Computed values

formula, space group, method, volume [Å3/atom], observed
ScGaO3, R3c, GGA-PBE, 11.1, -
SiGeO4, F-43m, rigid-ion Morse (force field), 18.9, -
YNi2Si2, I4/mmm, PET-MAD-S 1.6 (machine-learned potential), 14.8, volume 14.97 Å³/atom (diffraction)
hexagonal zinc telluride, P6_3mc, bond-order (force field), 27.4, volume 27.59 Å³/atom (diffraction)
fluorite-type nickel disilicide, -, r²SCAN, 13.0, volume 13.17 Å³/atom (diffraction)
trigonal magnesium zinc oxide MgZnO2, P3m1, GGA-PBE, 12.2, -
In2SeS, Pmn21, GGA-PBE, 27.4, -
Al4Sb3As, P-43m, r²SCAN, 27.8, -
α-tantalum hemicarbide, P-3m1, SevenNet-0 (machine-learned potential), 14.0, "volume 13.77 Å³/atom (293 K, diffraction)"
wolframite-type scandium tantalate, -, GGA-PBEsol, 11.6, -
Hf2TeSe3, P3m1, PBE+D3(BJ), 25.2, -
rhombohedral gallium bismuth aluminum oxide GaBi2AlO6, R3, SevenNet-l3i5 (machine-learned potential), 11.9, -
wurtzite AlN, P63mc, GGA-PBE, 10.7, volume 10.43 Å³/atom (diffraction)
rhombohedral aluminum vanadium carbide AlVC2, R3m, GGA-PBEsol, 11.7, -
orthorhombic MnP (manganese phosphide), Pnma, PET-MAD-S 1.6 (machine-learned potential), 11.1, volume 12.34 Å³/atom (diffraction)
antifluorite diiridium phosphide, -, GGA-PBE, 14.6, volume 14.19 Å³/atom (diffraction)
monoclinic gallium indium antimonide GaInSb2, Cm, MACE-MPA-0 (machine-learned potential), 26.5, -
monoclinic tantalum niobium phosphide TaNbP2, C2, PET-MAD-S 1.6 (machine-learned potential), 15.8, -
Y2Al3In3N8, R-3m, GGA-PBEsol, 11.4, -
Lu3Pt3In2Sn, Amm2, GGA-PBE, 21.2, -
tetragonal sodium silver copper iodide Na2AgCuI4, P-42m, PET-MAD-S 1.6 (machine-learned potential), 36.6, -
orthorhombic Ga4P3As, Amm2, GGA-PBE, 21.9, -
MgZnSnGeO6, R3, GGA-PBEsol, 10.6, -
trigonal cesium tin lead iodide Cs3Sn2PbI9, P-3m1, BLYP+D3, 49.7, -
monoclinic hafnium titanium nitride HfTi3N4, C2/m, MACE-MPA-0 (machine-learned potential), 10.2, -
SrHfO3, Pnma, SevenNet-0 (machine-learned potential), 13.9, -
orthorhombic HfTiO4 (hafnium titanate), Pmmm, r²SCAN, 11.5, -
rhombohedral Cd2SeS, R3m, PET-OMAD-S (machine-learned potential), 26.4, -
trigonal ReRu intermetallic, P-3m1, GGA-PBE, 14.4, -
tetragonal La4Sn2Pb intermetallic, I-42d, WC, 33.0, -
rhombohedral indium gallium sulfide InGaS2, R3m, PET-OMat-S+D3(BJ) (machine-learned potential), 23.8, -
tetragonal Pb2TeS, P4/mmm, GGA-PBEsol, 29.8, -